Computed values

GeTaY (P4/nmm, #129) was studied in PBEsol, where its V/N equals 20.5 Å3/atom.
Within HSE06, NaS (C2/m, #12) is found to have a V/N of 21.2 Å3/atom. Experimentally, NaS (R-3m) has a volume of 26.23 Å³/atom (diffraction).
CaMgIn2 (Fm-3m) was studied in r2SCAN, where its V/N equals 25.2 Å3/atom.
Within PET-MAD-S 1.6 (machine-learned potential), In5GaN6 (P3m1) is found to have a V/N of 14.9 Å3/atom.
Within r2SCAN, Zn4S3Se (Amm2) is found to have a V/N of 20.3 Å3/atom.
Within PET-OMat-S+D3(BJ) (machine-learned potential), Mo2S2Se4W (Cm, #8) is found to have a V/N of 19.0 Å3/atom.
ordered Mg0.75Cd0.25O (Imm2, #44) was studied in PBEsol, where its V/N equals 12.2 Å3/atom.
Ga2GeSe (I-42d, #122) was studied in r2SCAN, where its V/N equals 23.8 Å3/atom.
Within optPBE-vdW, AuBaIn3 (I4mm, #107) ((110) in-plane biaxial strain of +1%) is found to have a V/N of 29.4 Å3/atom.
Sb2Te (P4/nmm) was studied in HSE06+D3(BJ), where its V/N equals 26.8 Å3/atom.
Within LDA, ordered In0.5Ga0.5P0.5Sb0.5 (Pmm2, #25) is found to have a V/N of 26.2 Å3/atom.
α-As2Se3 was studied in r2SCAN+D3(BJ), where its V/N equals 26.2 Å3/atom. As measured, it has a volume of 25.62 Å³/atom (diffraction).
cubic O2Zn ((001) in-plane biaxial strain of -3%) was studied in SevenNet-l3i5 (machine-learned potential), where its V/N equals 9.9 Å3/atom.
Rb2HfBr4I2 (C2/m) (+1.2% uniaxial strain along [010]) was studied in PET-OMat-S (machine-learned potential), where its V/N equals 41.4 Å3/atom.
Within PBEsol, CaZn2Al2 (P4/nmm) is found to have a V/N of 18.9 Å3/atom.
Cl5NbRb2Se (I4mm, #107) (P = 4 GPa) was studied in PET-MAD-S 1.6 (machine-learned potential), where its V/N equals 24.9 Å3/atom.
Within LDA, AuCa2P (Fm-3m, #225) is found to have a V/N of 21.1 Å3/atom.
ordered In0.5Ga0.5P0.5As0.5 (P222_1, #17) was studied in PBEsol, where its V/N equals 24.0 Å3/atom.
Within r2SCAN, BiCl6CsPb (P312, #149) is found to have a V/N of 39.4 Å3/atom.
Within PBEsol, In2Sb2Yb (P-3m1, #164) is found to have a V/N of 29.6 Å3/atom.
Ag2GaGeSr (Imm2, #44) was studied in PBEsol, where its V/N equals 21.2 Å3/atom.
ordered Sn0.25Si0.75 (Cmcm, #63) was studied in MS2, where its V/N equals 23.3 Å3/atom.
ordered In0.8Al0.2As (R3m, #160) was studied in PET-OMAD-S (machine-learned potential), where its V/N equals 27.1 Å3/atom.
ordered Rb1.5K0.5Te (P-4m2, #115) was studied in r2SCAN, where its V/N equals 50.7 Å3/atom.
GeSe (R-3m) was studied in r2SCAN+rVV10+SOC, where its V/N equals 23.7 Å3/atom. In experiments on GeSe (Pnma), the volume is 22.57 Å³/atom (diffraction).
Within r2SCAN, HfZrMo2Ge2 (I4mm) is found to have a V/N of 17.5 Å3/atom.
AgCl4Cu3 (I-42m, #121) ((001) in-plane biaxial strain of -1.6%) was studied in r2SCAN+D4, where its V/N equals 20.5 Å3/atom.
Within PET-OMat-S (machine-learned potential), Cl6LiRbSn (P312, #149) is found to have a V/N of 31.3 Å3/atom.
AgCuGe4P6 (Cm, #8) was studied in r2SCAN+D3(BJ), where its V/N equals 19.7 Å3/atom.
BaMnOS (P2_1/m, #11) ((010) in-plane biaxial strain of +2%) was studied in r2SCAN, where its V/N equals 20.8 Å3/atom.
Au3BiInSn (R3, #146) was studied in PET-OMAD-S (machine-learned potential), where its V/N equals 22.5 Å3/atom.
AlBaGa2Zn (I-4m2, #119) (ε_[001] = -1%, uniaxial) was studied in r2SCAN+SOC, where its V/N equals 22.0 Å3/atom.